G0W0@r2SCAN (with r2SCAN's spin-orbit coupling added) run on Zn₂Ge₂AsP₃ [C2, monoclinic] finished: calculated lowest direct G₀W₀ quasiparticle gap including SOC = 1.95 eV, calculated E_g,dir − E_g (G0W0+SOC) = 0.09 eV
DD-RSH-CAM with spin-orbit coupling run on In₄SnO₈ [C2/m, monoclinic] finished: calculated DD-RSH-CAM E_g(min. direct) − E_g(fundamental) = 0.06 eV
r2SCAN+U run on BaDyFe₄O₇ [P1, triclinic], Cl interstitial (remark: 4f moments left out) finished: E_bind (single Cl interstitial) = 0.75 eV, excess volume of the cell with one added Cl atom over the pristine cell = 19.0 Å3, Δμ_tot of the cell upon incorporation of a single Cl atom = -1 μ_B
r²SCAN run on LiTl₃O₂ [C2/m, monoclinic] finished: electron DOS mass = 1.13 m_0, valence-band DOS effective mass = 2.83 m_0, r2SCAN-calculated average m_h* = 1.36 m_0, minimum CB to CB+1 separation ΔE_min around the CBM = 0.77 eV, m*_e along the lightest axis = 0.20 m_0, heaviest principal electron mass = 1.47 m_0
r²SCAN run on Na₁₅CuPt₈H₁₆F₆₄ [C2, monoclinic] finished: volume per atom = 11.3 Å3/atom
HSE06 run on vacancy-ordered double perovskite Cs2SnBr6 [Fm-3m] finished: calculated lowest direct bandgap = 2.50 eV, calculated band gap including spin-orbit coupling = 2.39 eV
r²SCAN run on Li₃CuFe₂O₆(112̄) surface [C2/m, monoclinic] finished: adsorption energy of H₂O at a cation site = -0.49 eV, adsorption energy of CO at a cation site = -0.24 eV
r²SCAN run on titanium(IV) carbonate [P2₁/c, monoclinic] finished: elastic shear modulus = 27 GPa, modulus of elasticity = 65 GPa
r²SCAN run on La₂Bi₄O₉ [C2, monoclinic] finished: compression modulus = 78 GPa
PBEsol run on LaIn₂Bi [P4/mmm, tetragonal] finished: elastic shear modulus = 25 GPa, modulus of elasticity = 66 GPa
r²SCAN run on ScTi4N5 [C2/m], neutral N vacancy, N-rich finished: formation enthalpy = 3.21 eV
r2SCANh run on LiCuMg28Al2O32 [Cmmm] finished: calculated bandgap = 3.02 eV
r2SCAN+rVV10 run on MnRhAl₂ [I4/mmm, tetragonal] finished: magnetization M = 0.00 Bohr magnetons per atom
r2SCAN+U run on Ruddlesden-Popper Sr₂MnO₄ finished: volume per atom = 12.8 Å3/atom; vs experiment: volume 12.80 Å³/atom (diffraction)
HSE06 run on LaGaGe₂O₇ [P2₁/c, monoclinic] finished: volume per atom = 12.8 Å3/atom
r²SCAN run on U₂CoAl₄Ge₂ [I4/mmm, tetragonal] finished: E_form = -0.45 eV per atom